TiNbCN in P4/mmm, at the lattice parameters of HfNbCN by DFT-r2SCAN → min. optical phonon freq. at Γ (imag. as negative) 183.9 cm-1
Ho₂Cr₃C₆ in Cmmm by DFT-PBE → volume per atom 10.5 A^3/atom
hexagonal LaCl₃, -1.6% (0001) biaxial strain by DFT-PBEsol (remark: without LO-TO splitting) → highest Γ-point phonon frequency 257 cm-1 [measured: unstrained LaCl3 (P63/m): highest zone-centre phonon 217 cm⁻¹ (Raman scattering)]
TiTaW₂ in P3̄m1, [112̄0] axis strained uniaxially by -1% by EAM (force field) → volume per atom 16.7 A^3/atom
B4NP2As in Amm2 by DFT-PBEsol → cell length a 3.110 Å, length of lattice vector b 6.230 Å, unit-cell parameter c 8.773 Å, ρ 3.793 g/cm3, mean NN distance 1.790 Å, shortest bond length from As to its first coordination sphere 1.941 Å
Hf3W3Zr2C4 in P3m1, +2.4% biaxial strain in the (0001) plane by PET-MAD-S 1.6 (machine-learned potential) → volume per atom 15.3 A^3/atom
Co4HfZrSi4 in Cmmm by DFT-PBE → ΔH_f -0.77 eV atom⁻¹
InGaS₂ in P3̄m1 by PET-OMat-S+D3(BJ) (machine-learned potential) → volume per atom 23.9 A^3/atom